First-principles data

compound & symmetry & case & method & remark & volume [Å³ per atom] & experimental value \\
\hline
orthorhombic O$_6$Si$_2$Ti & C222 & under 5 GPa & PET-OMAD-S (machine-learned potential) & - & 15.0 & - \\
orthorhombic Fe$_4$Ni$_2$PdPt & Cmmm & under 5 GPa & r2SCAN+rVV10 & - & 12.1 & - \\
tetragonal PbSn$_4$Te$_5$ & I4/m & - & PBEsol & - & 31.6 & - \\
NaCu2InTiSe4 & P-42m & - & PBEsol & - & 25.8 & - \\
SrAg2SnS3Se & P1 & -1.5% uniaxial strain along [010] & PBEsol & - & 23.7 & - \\
tetragonal CdCuGaIr & I-4m2 & - & PBEsol & - & 14.7 & - \\
monoclinic AlPRb & C2/m & uniaxial strain ε = -0.8% along [010] & PBEsol & - & 25.1 & - \\
TaTiRu2 & Pmma & +1% biaxial strain in the (010) plane & r2SCAN & - & 15.6 & - \\
orthorhombic CdSSe$_2$Zn$_2$ & Imm2 & - & MACE-MPA-0 (machine-learned potential) & - & 24.5 & - \\
Na2ScBiSe2S2 & P2/m & - & r2SCAN & - & 23.5 & - \\
monoclinic ordered PtGeTe$_{0.5}$Se$_{0.5}$ & P2$_1$ & - & r2SCAN & - & 19.7 & - \\
beta-InSe & - & - & rev-vdW-DF2 & - & 30.1 & - \\
tetragonal RhTa & P4/nmm & - & PET-OMat-S (machine-learned potential) & - & 16.3 & - \\
orthorhombic Al$_2$LaO$_6$Y & Imm2 & - & SevenNet-0 (machine-learned potential) & - & 10.8 & - \\
Mg5PdIn2 & I4/mmm & +1% biaxial strain in the (001) plane & mBEEF & - & 20.1 & - \\
trigonal Al$_2$CuNi$_3$ & P3m1 & biaxially strained by +2.4% in the (11-20) plane & PBEsol & - & 12.1 & - \\
orthorhombic Fe$_2$Mn$_3$Ni$_2$ & Imm2 & under 5 GPa & MEAM (force field) & - & 11.5 & - \\
triclinic C$_9$H$_5$N & P-1 & biaxially strained by -0.75% in the (001) plane & r2SCAN+D3(BJ) & - & 10.7 & unstrained C9H5N (P-1): volume 11.28 Å³/atom (120 K, diffraction) \\
tetragonal Cr$_7$Ge & I4/mmm & - & PET-OMat-S (machine-learned potential) & - & 12.0 & - \\
Cu3AuSn6 & R-3m & - & HSE06 & - & 21.7 & - \\
wurtzite AsIn & - & biaxially strained by +0.8% in the (10-10) plane & PBEsol & - & 28.3 & unstrained AsIn (F-43m): volume 27.79 Å³/atom (diffraction) \\
orthorhombic Mn$_2$NiSn$_3$ & Cmmm & - & BEEF-vdW & - & 18.9 & - \\
tetragonal AlCu$_2$GaY & I4mm & under 15 GPa & r2SCAN & - & 15.2 & - \\
orthorhombic Al$_3$Ni & Pmmm & biaxially strained by -1.6% in the (001) plane & SCAN & doubtful: it relaxed to a cell whose proportions differ from the given one's by over 8% & 13.9 & - \\